Simulation summary

compound & functional & unit cell dimension a [Å] & lattice constant b [Å] & unit cell dimension c [Å] & β [°] & experimental value \\
\hline
dwornikite (NiSO4·H2O) & HSEsol & 6.652 & 7.683 & 7.348 & 116.63 & a = 6.829, b = 7.605, c = 7.463 Å (monoclinic kieserite type (alpha), single crystal, 293 K, C2/c setting, single-crystal XRD, on the paper's own axes) \\